Simulation summary

Crystal; Space group; System; Theory; Remark; Result; measured
TiMo3Ga2C2; P3m1, no. 156; -; r²SCAN; -; formation energy per atom -0.38 eV per atom; -
Ca2SiTe4; I-42m, no. 121; -; LDA; -; formation energy per atom -0.76 eV per atom; -
ZrNb3C2N2; P3m1; -; r²SCAN+SOC; -; density of states within about 0.2 eV of the Fermi energy 0.583 states/eV per atom; -
ordered Hf0.5Zr0.5O2; Pc, no. 7; +1% biaxial strain in the (001) plane; GGA-PBEsol; -; volume 11.3 Å^3/atom; -
WAlO4; C2/m, no. 12; -2% biaxial strain in the (001) plane; DD-r²SCANH; doubtful: the step to a band edge, which was taken from another method's bands, may not hold here; theoretical E_g (direct) 2.888 eV; -
LaAuF6; Fm-3m, no. 225; -; PBEsol+U; -; density of states within about 0.2 eV of the Fermi energy 0.849 states/eV per atom; -
BaSeCl; Immm, no. 71; -; r²SCAN; -; formation energy per atom -2.28 eV per atom; -
LiAgAl2Te4; I-42m, no. 121; -; PET-OMat-S (machine-learned potential); -; "Hill-averaged shear modulus G_H 14.86 GPa; E_VRH 39.07 GPa; C11 47.56 GPa; C12 32.37 GPa; C13 26.59 GPa; C33 49.95 GPa"; -
MgLuNO; P4/mmm, no. 123; -; r²SCAN; -; "C13 93.14 GPa; C33 387.2 GPa; C44 139.0 GPa; Hill-averaged Poisson ratio 0.191; v_L (polycrystal) 6.638 km/s; aggregate shear-wave velocity V_S 4.102 km/s"; -
HfSnO4; C2/c, no. 15; -; MACE-MPA-0 (machine-learned potential); -; formation energy per atom -2.69 eV per atom; -
Mg2Y3Sc; P4/mmm, no. 123; +1.5% uniaxial strain along [100]; GGA-PBEsol; -; "density of states within about 0.2 eV of the Fermi energy 1.476 states/eV per atom; ΔE vs. the undeformed cell 0.577 meV atom⁻¹; uniaxial stress (tension positive) 0.425 GPa"; -
rhombohedral BTO; -; at 16 GPa; GGA-PBEsol; -; "Hill-averaged shear modulus G_H 144.7 GPa; E_VRH 363.5 GPa; C11 440.9 GPa; C12 151.9 GPa; C13 152.8 GPa"; BaTiO3 (P4mm) at ambient pressure: shear modulus = 38 GPa (ceramic, 298 K, about 99% dense, ultrasonic), Young's modulus = 110 GPa (298 K, poled ceramic)
AgGaTe2; P-4m2; -; GGA-PBEsol; -; volume 29.9 Å^3/atom; AgGaTe2 (I-42d): volume = 29.51 Å³/atom (diffraction)
Be4Se3O; P-43m, no. 215; -2% uniaxial strain along [110]; GGA-PBEsol; -; "ΔE vs. the undeformed cell 3.110 meV atom⁻¹; uniaxial stress (tension positive) -3.591 GPa"; -
Sc3AgGa2; P4/mmm, no. 123; -; HSE; -; density of states within about 0.2 eV of the Fermi energy 0.442 states/eV per atom; -
B19 MoIr; -; -3% uniaxial strain along [001], other dimensions held; MACE-MPA-0 (machine-learned potential); -; lowest optical phonon frequency at Γ (imaginary shown as negative) 108.2 cm-1; -